When PbZn₃TeSSe₂ (space group Cm, #8) is calculated with DFT (PBEsol) (remark: without LO-TO splitting), the maximum zone-center phonon frequency (no LO-TO splitting) is 276 1/cm.

We ran r2SCAN meta-GGA on HfNb2 (space group Cmcm) (on the lattice of TiNb2) (remark: without LO-TO splitting) and found that its maximum zone-center phonon frequency (no LO-TO splitting) is 227 1/cm.

When MoRuIrO6 (space group P3m1) (+0.5% biaxial strain in the (0001) plane) is calculated with HSE06 hybrid DFT, the volume per atom is 9.6 Å³/atom.

We ran vdW-DF2 on Sc₆WO₁₂ (space group R3̄, #148) and found that its formation energy from the elements is -3.66 eV per atom. In experiments on Sc6WO12 (R-3), the formation enthalpy is -6577.2 kJ/mol.

We ran DFT (PBEsol) on ZnCdTe₂ (space group Pmc2₁, #26) and found that its formation energy from the elements is -0.38 eV per atom.

We ran GLLB-SC on BaSrTe₂ (space group P4/mmm, #123) (+2% uniaxial strain along [001]) and found that its calculated band gap Eg is 3.38 eV.

We ran r2SCAN0 on CsInO₂ (space group R3m, #160) and found that its calculated smallest direct gap is 4.680 eV.

When YTiIrZn (space group F4̄3m, #216) (on the lattice of YScIrZn) is calculated with DFT (PBEsol), the calculated band gap Eg is 0.00 eV.

We ran SevenNet-l3i5 (machine-learned potential) on BaCoSiO₆ (space group P312, #149) (remark: not the ground state) and found that its G_Hill is 26.71 GPa, its VRH-averaged elastic modulus E is 72.35 GPa, its stiffness matrix element C11 is 141.9 GPa, its stiffness matrix element C12 is 79.83 GPa, its stiffness matrix element C13 is 56.06 GPa and its stiffness matrix element C33 is 99.62 GPa.

When Ge₃Ga₃Sb₃SeS₂ (space group P31m, #157) (-2% uniaxial strain along [11-20]) is calculated with HSE06+D3(BJ), the lowest zone-center optical phonon frequency (negative if imaginary) is 54.54 1/cm.

We ran r2SCAN meta-GGA on Y₂NiAg (space group Amm2, #38) and found that its lowest zone-center optical phonon frequency (negative if imaginary) is 97.11 1/cm.

When HfTaPt₁₀ (space group C2/m, #12) is calculated with r2SCAN meta-GGA, the density of states within about 0.4 eV of the Fermi energy is 0.700 states/eV per atom, the highest Γ-point phonon frequency of the simulation cell is 183.6 1/cm and the mixing energy relative to TaPt₅ and HfPt₅ in the Cmmm structure is -0.144 meV per atom.

When Hf₅In (space group P6̄2m, #189) is calculated with DFT (PBEsol), the volume per atom is 21.4 Å³/atom.

We ran DFT-LDA on MgGaAlSeS2Te (space group P1) (+0.8% biaxial strain in the (001) plane) and found that its energy difference ΔE with respect to the unstrained lattice is 0.476 meV per atom and its direction-averaged in-plane stress σip (positive for tension) is 0.354 GPa.

When KNaLiP (space group R3m, #160) is calculated with MACE-MPA-0 (machine-learned potential), the G_Hill is 11.85 GPa, the VRH-averaged elastic modulus E is 29.69 GPa, the stiffness matrix element C11 is 59.23 GPa, the stiffness matrix element C12 is 18.84 GPa, the stiffness matrix element C13 is 10.47 GPa and the stiffness matrix element C33 is 17.57 GPa.

We ran GAM on MgPb₃O₄ (space group P4̄3m, #215) and found that its volume per atom is 20.2 Å³/atom.

We ran HSE06 hybrid DFT on magnesium antimonate (space group C2/m, #12) and found that its formation energy from the elements is -1.58 eV per atom. When MgSb2O6 (P42/mnm) is measured, the formation enthalpy is -1733 kJ/mol (at 298 K, from the Gibbs energy and entropy).

When calcium pyrovanadate (space group P1̄, #2) (+3% uniaxial strain along [010], other dimensions held) is calculated with DFT (PBEsol), the energy difference ΔE with respect to the unstrained lattice is 4.752 meV per atom and the σ_uniaxial (tensile > 0) is 3.805 GPa.

When HfSn2O6 (space group P-31m) (+2.4% uniaxial strain along [0001], other dimensions held) is calculated with N12, the lowest zone-center optical phonon frequency (negative if imaginary) is 108.1 1/cm, the relative permittivity εr (electronic contribution, averaged over directions) is 4.407, the n∞ (orientational average) is 2.099 and the ne − no is -0.047.

We ran r2SCAN meta-GGA on PtCuAsS2 (space group Cmc21) and found that its volume per atom is 17.5 Å³/atom. Measurements on PtCuAsS2 (Cmc21) find a volume of 17.45 Å³/atom (diffraction).

We ran r2SCAN meta-GGA on MnFe₂Pt (space group R3̄m, #166) (remark: not the ground state; without LO-TO splitting) and found that its maximum zone-center phonon frequency (no LO-TO splitting) is 269 1/cm.

When Pb₂Sn₂S₃Se (space group R3̄m, #166) is calculated with rev-vdW-DF2 (remark: doubtful: it includes the strain energy of another functional's geometry), the formation energy from the elements is -0.60 eV per atom.

We ran HSE06 hybrid DFT on SrTiP₂O₈ (space group P3̄, #147) and found that its volume per atom is 12.9 Å³/atom. Experimentally, SrTiP2O8 (C2/c) has a volume of 12.90 Å³/atom (293 K, diffraction).

When VWNbC₃ (space group Imm2, #44) is calculated with PET-OMat-S (machine-learned potential), the formation energy from the elements is -0.25 eV per atom.

We ran r2SCAN meta-GGA on TiMo₃Si₂C₆ (space group P3m1, #156) (-0.75% uniaxial strain along [0001]) (remark: without LO-TO splitting) and found that its maximum zone-center phonon frequency (no LO-TO splitting) is 776 1/cm.

When GaAlNP (space group Pmc2₁, #26) is calculated with DFT-LDA (remark: doubtful: it includes the strain energy of another functional's geometry), the formation energy from the elements is -0.69 eV per atom.

We ran v2-sregTM on AgGeSeS₂ (space group C2/m, #12) (-1.5% biaxial strain in the (001) plane) and found that its density of states within about 0.2 eV of the Fermi energy is 0.583 states/eV per atom.

When ScCoIr₂B₂ (space group Cccm, #66) is calculated with DFT (PBEsol) (remark: without LO-TO splitting), the maximum zone-center phonon frequency (no LO-TO splitting) is 823 1/cm.

When Sr₄ZnIn (space group P4/mmm, #123) is calculated with DFT-LDA, the density of states within about 0.2 eV of the Fermi energy is 0.573 states/eV per atom.

When AuBrCl (space group P2₁/m, #11) is calculated with rVV10, the volume per atom is 27.4 Å³/atom.

When In₂Al₂N₃Sb (space group Cm, #8) is calculated with BEEF-vdW, the volume per atom is 17.9 Å³/atom.

When Ta3NbGa4 (space group Cm) is calculated with DFT (PBEsol), the calculated band gap Eg is 0.00 eV.